First-principles data

We ran SevenNet-l3i5 (machine-learned potential) on tetragonal BaAlSiF in P4/nmm, tetragonal and found that its volume is 22.1 A^3/atom.

We ran hybrid DFT (HSE06) on Cd5ZnSTe5 in Pmm2 and found that its calculated maximum gap around the Fermi energy is 1.469 eV and its calculated HOMO-LUMO gap is 1.469 eV.

When a neutral interstitial hydrogen atom in monoclinic ordered Cd0.2Zn0.8S in Cm, monoclinic (cell size N_atoms = 30) is calculated with optB88-vdW, the M_tot per cell is 0.925 μB and the max. atomic spin moment ms is 0.169 μB.

We ran DFT (r2SCAN) on the (110) facet of tetragonal CrAu8 in I4/mmm, tetragonal (12.2 Å slab) and found that its DOS within ~0.2 eV of EF is 0.318 states/eV per atom, its spin polarisation near the Fermi level is 14.63 % and its max. atomic spin moment ms is 3.945 μB.

When orthorhombic ordered GeS0.25Se0.75 in Cmc21, orthorhombic is calculated with DFT (LDA) (remark: doubtful: it includes the strain energy of another functional's geometry), the formation energy is -0.24 eV per atom.

When monoclinic Co2Cu3NiAl6 in Pm, monoclinic is calculated with SG4, the DOS within ~0.4 eV of EF is 0.386 states/eV per atom.

When orthorhombic Mo2ReSnS8 in Imm2, orthorhombic is calculated with r2SCAN+rVV10, the unit-cell parameter a is 3.224 angstrom, the unit-cell edge length b is 24.47 angstrom and the unit-cell parameter c is 5.815 angstrom.

In the lab, Ti5Sn3 (P63/mcm) shows a = 8.049 Å (Mn5Si3 type). When hexagonal Ti5Sn3 in P63/mcm, hexagonal is calculated with DFT (r2SCAN), the unit-cell parameter a is 8.041 angstrom and the unit-cell parameter c is 5.423 angstrom.

When a neutral tantalum monovacancy in monoclinic TaMo4Si3 in C2/c, monoclinic (cell size N_atoms = 32) is calculated with DFT (PBEsol), the DOS within ~0.4 eV of EF is 0.613 states/eV per atom.

We ran DFT (PBEsol) on the (010) surface of Ba2SnGe in Amm2 (5.2 Å film) and found that its surface energy is 0.61 J/m2.

When aluminum at the indium position in orthorhombic Sc2InN3 in Pmmm, orthorhombic (1 of 4 replaced) is calculated with DFT (PBEsol), the calculated maximum gap around the Fermi energy is 0.702 eV and the calculated HOMO-LUMO gap is 0.702 eV.

We ran HSE06+D3(BJ) on Pd2GeO6 in C2/m and found that its calculated Eg^dir is 3.222 eV and its hole effective mass (harmonic mean over directions) is 2.322 mₑ.

We ran DFT (PBEsol) on the (110) surface of CrCo5Al4 in P4/mmm (6.0 Å film) and found that its vacuum work function is 4.87 eV.

When a substitutional palladium impurity (site 2 of 2) in monoclinic Au in C2/m, monoclinic (1 of 27 replaced) is calculated with DFT (PBEsol), the ΔE_sub is -0.31 eV.

We ran hybrid DFT (HSE06) on Te substituting for I in Na4OI2 in I4/mmm (1 in 10) and found that its calculated maximum gap around the Fermi energy is 3.240 eV, its calculated HOMO-LUMO gap is 0.000 eV, its M_tot per cell is 1 μB and its max. atomic spin moment ms is 0.336 μB.

We ran DFT (PBEsol) on the (100) facet of tetragonal SrGaN in P4/nmm, tetragonal (7.5 Å slab) and found that its vacuum work function is 2.36 eV.

We ran rVV10 on monoclinic NbCo2Te3 in P21/m, monoclinic and found that its DOS within ~0.4 eV of EF is 0.771 states/eV per atom, its shear modulus (VRH average) is 18.64 GPa, its modulus of elasticity (Hill average) is 48.19 GPa, its max. atomic spin moment ms is 1.247 μB and its Poisson's ratio (Voigt–Reuss–Hill average) is 0.292.

When neutral antisite tungsten on the tantalum sublattice (next to 4 Mo, 4 Ta and 6 W) in orthorhombic ordered TaW1.5Mo1.5 in Pmm2, orthorhombic (cell size N_atoms = 32) is calculated with r2SCAN+D3(BJ)-ATM, the DOS within ~0.4 eV of EF is 0.428 states/eV per atom.

When the (11-20) facet of rhombohedral KZrTe2 in R3m, rhombohedral (6.1 Å slab) is calculated with optB88-vdW, the vacuum work function is 3.55 eV.

When MnPt4PdAs in P4/mmm is calculated with DFT (PBEsol), the unit-cell parameter a is 3.925 angstrom and the unit-cell parameter c is 6.991 angstrom.

When neutral antisite indium on the platinum sublattice (next to 1 Hf, 3 In, 4 Pt and 3 Sc) in hexagonal ScHfPt4In2 in P-6m2, hexagonal (relative to the pure elements, supercell of 32 atoms) is calculated with DFT (r2SCAN), the E_f is 1.07 eV.

When Te substituting for Sb in Ga2Al2P3Sb in Pm (1 in 4) is calculated with hybrid DFT (HSE06), the calculated maximum gap around the Fermi energy is 1.154 eV and the calculated HOMO-LUMO gap is 0.000 eV.

We ran optPBE-vdW on the (100) facet of orthorhombic Ba2CdP2 in Cmc21, orthorhombic (4.4 Å slab) and found that its electron affinity χ is 2.01 eV.

When KAuS3 in C2/c is calculated with OFR2, the electron effective mass m* is 0.80 mₑ.

When neutral antisite tantalum on the tellurium sublattice in trigonal ZrTaSe2Te2 in P-3m1, trigonal (relative to the pure elements, supercell of 24 atoms) is calculated with rVV10, the E_f is 2.71 eV.

When a film, in (110) orientation, of K2CuO2 (about 11 Å thick, orientation given in the ordered crystal's axes, with nickel in place of the outermost copper) is calculated with DFT (LDA) (remark: doubtful: the run may have ended in a false, metastable or unconverged electronic or spin state), the net spin moment is 0.20 μ_B/atom.

We ran DFT (r2SCAN) on the (100) facet of monoclinic Fe3Pt4Ni2 in C2/m, monoclinic (3.9 Å slab) and found that its net spin moment is 1.57 μ_B/atom.

Experiment gives undoped BaNb2O6 (C2221) a band gap of 3.84 eV (powder, diffuse reflectance). When iridium at the niobium position in orthorhombic BaNb2O6 in Pbam, orthorhombic (1 of 8 replaced) is calculated with DFT (PBEsol) (remark: doubtful), the calculated maximum gap around the Fermi energy is 1.211 eV.

When hexagonal LaPt4Pd in P6/mmm, hexagonal is calculated with PET-OMat-S (machine-learned potential), the volume is 18.9 A^3/atom.

We ran mBEEF on trigonal NbWTe4 in P-3m1, trigonal (remark: doubtful: a reported test of magnetic order or of stability may not show what is said of it) and found that its DOS within ~0.4 eV of EF is 0.472 states/eV per atom.

When Sc2InSe in P63/mmc is calculated with DFT (r2SCAN), the formation energy is -1.15 eV per atom.

When magnesium at the tin position in atokite (Pd3Sn) (1 of 8 replaced) is calculated with optB86b-vdW (remark: doubtful), the M_tot per cell is 0.005 μB.